{"compound": "rock-salt ZrN", "system": "uniaxial strain ∥ [001]: +1.2%", "method": "PBEsol", "phonon-limited basal-plane resistivity at 300 K [uOhm cm]": 11.18, "ρc (phonon-limited, 300 K) [uOhm cm]": 12.90, "λep": 0.706, "electron MFP at 300 K [nm]": 5.833, "measured": "unstrained ZrN (Fm-3m): resistivity 20 μΩ cm (ceramic), electron–phonon coupling constant 0.67; unstrained ZrN (rock-salt, Fm-3m): resistivity 13.6 μΩ cm (bulk, approximate)"}
{"compound": "KNi2Se2 (potassium nickel selenide)", "space_group": "I4/mmm", "system": "under an applied pressure of 4 GPa", "method": "PBEsol", "phonon-limited basal-plane resistivity at 300 K [uOhm cm]": 65.80, "ρc (phonon-limited, 300 K) [uOhm cm]": 152.8, "λep": 0.770, "electron MFP at 300 K [nm]": 1.844, "measured": "KNi2Se2 (I4/mmm) at ambient pressure: resistivity 350 μΩ cm (polycrystal, 295 K)"}